crystal, space group, case, functional, remark, result, experiment
Cd4Zn3S6Se, R3m, +0.5% biaxial strain in the (0001) plane, SevenNet-l3i5 (machine-learned potential), without LO-TO splitting, highest zone-center phonon 307 cm-1, -
SrScPO, Pmc21, -, r²SCAN, -, hole mass (harmonic mean over directions) 0.604 m_e, -
CdAlGaSe3Te, P1, -, r²SCAN, -, hole mass (harmonic mean over directions) 0.425 m_e; highest zone-centre vibration of the computed cell 356.2 cm⁻¹; energy of mixing from CdGa2Se3Te and CdAl2Se3Te in the P1 structure 2.195 meV/atom, -
Ca2Al2Se5 (calcium aluminum selenide), P-3m1, -, HSE06+D3, doubtful: two programs disagree under rev-vdW-DF2, calculated band gap 1.7 eV, -
antiperovskite Sc3AlC, -, -, r²SCAN, -, calculated band gap 0.0 eV, -
Ge4SnS3Se2, Imm2, -, PET-OMAD-S (machine-learned potential), -, lowest optical phonon at the zone centre (negative if imaginary) -77.30 cm⁻¹, -
Ta-Cr compound Ta5Cr, P4/mmm, -, HSE06, -, density of states within about 0.2 eV of the Fermi level 0.961 states/eV per atom, -
GaAl3As3Sb, R3m, -, PBEsol, -, elastic constant C13 34.74 GPa; elastic constant C33 129.1 GPa; elastic constant C44 32.85 GPa; Poisson's ratio (Hill average) 0.264; Vickers hardness (empirical estimate) 5.565 GPa; longitudinal speed of sound in a polycrystal 5.202 km/s, -
zinc-blende ZnS, F-43m, -2% uniaxial strain along [001], vdW-DF3-opt1, -, volume 19 Å³/atom, unstrained ZnS (F-43m): volume = 19.84 Å³/atom (diffraction)
RuWCN, Pmn21, -, PET-OMAD-S (machine-learned potential), -, volume 10 Å³/atom, -
HgSc2SeTe3, P1, -, PET-OMat-S (machine-learned potential), without LO-TO splitting, highest zone-center phonon 266 cm-1, -
CuAgHgSnS4, I-4, "+2.25% biaxial strain in the (001) plane, other dimensions held", LDA, -, calculated band gap 0.0 eV, -
NaBTiO4, I-4, -, MACE-MPA-0 (machine-learned potential), -, elastic constant C44 27.63 GPa; Poisson's ratio (Hill average) 0.246; longitudinal speed of sound in a polycrystal 6.163 km/s; transverse speed of sound in a polycrystal 3.577 km/s; elastic Debye temperature 500.9 K, -
ZnCd3S2Te2, Cm, -, PET-MAD-S 1.6+D3(BJ) (machine-learned potential), -, bulk modulus 51 GPa, -
PbSc2GeO6, R3, -, HSE06, doubtful: it includes the strain energy of another functional's geometry, formation energy -2.5 eV/atom, -
Ag4SiGeS6, Cm, -, HSE06, -, calculated band gap 1.1 eV, -
Ti-Zn-Ga compound Ti3Zn2Ga, P4/mmm, +1.5% biaxial strain in the (001) plane, PET-OMat-S (machine-learned potential), -, lowest optical phonon at the zone centre (negative if imaginary) 102.9 cm⁻¹, -
Ga2SeTe2, Imm2, +3% biaxial strain in the (001) plane, LC-ωPBE, -, calculated smallest direct gap 6.267 eV, "unstrained Ga2SeTe2 (defect zincblende with ordered vacancy planes, F-43m): band gap = 1.22 eV (optical transmission and reflectance)"
Zr5Hg, P4/mmm, -, HSE06, -, volume 23 Å³/atom, -
RbMg4Sb3 (rubidium magnesium antimonide), P4/mmm, -, PET-MAD-S 1.6+D3(BJ) (machine-learned potential), -, volume 30 Å³/atom, -
Cu-In-Au-Sn compound CuInAu2Sn2, R3m, on the lattice of AgInAu2Sn2, HSE06, -, calculated band gap 0.0 eV, -
Al4AsSb3, Amm2, -, PBEsol, -, hole mass (harmonic mean over directions) 0.198 m_e; shear modulus (Hill average) 30.92 GPa; Young's modulus (Hill average) 78.58 GPa; Poisson's ratio (Hill average) 0.271; Vickers hardness (empirical estimate) 4.669 GPa, -
MgZn4S4Te, P1, -, PBEsol, -, mean electronic relative permittivity 6.268; long-wavelength refractive index (mean over directions) 2.504, -
alpha-FeSi2, -, "-2.4% biaxial strain in the (001) plane, other dimensions held", PBEsol, -, lowest optical phonon at the zone centre (negative if imaginary) 241.4 cm⁻¹, -
α-AgGaO2, R-3m, +4.5% shear strain between [11-20] and [0001], PET-OMAD-S+D3(BJ) (machine-learned potential), -, energy relative to the unstrained cell 0.834 meV/atom; shear stress 0.564 GPa, -
Ga7P2Bi3Sb2, R3m, -, vdW-DF2, doubtful: it includes the strain energy of another functional's geometry, formation energy 0.0 eV/atom, -
GaAl2As3 (gallium aluminum arsenide), P31m, -, GFN1-xTB (tight binding), without LO-TO splitting, highest zone-center phonon 342 cm-1, -
Ti-Ta-Nb compound Ti2TaNb3, Cmmm, -, PET-OMAD-S (machine-learned potential), -, volume 17 Å³/atom, -
Pt-Au compound PtAu3, C2/m, +1.2% biaxial strain in the (001) plane, r²SCAN, -, longest distance from Pt to its first shell of neighbours 2.975 Å; strain normal to the (001) plane -1.849 %, -
ScZrN (scandium zirconium nitride), P3m1, -, r2SCAN-L, -, formation energy -1.3 eV/atom, -
PbTiO3, R3m, on the lattice of PbHfO3, PBEsol0, -, calculated band gap 4.6 eV, -
Pt4Cu, I4/mmm, -, PET-OMat-S (machine-learned potential), -, shear modulus (Hill average) 56.72 GPa; Young's modulus (Hill average) 156.4 GPa; elastic constant C11 336.6 GPa; elastic constant C12 136.4 GPa; elastic constant C13 186.2 GPa; elastic constant C33 245.6 GPa, -